Benchmark for C10H8Cl2CuN2 (C2/c)

Volume: expt.: 11.10 Å³/atom (293 K, diffraction) | calculated: r²SCAN+rVV10 10.71 Å³/atom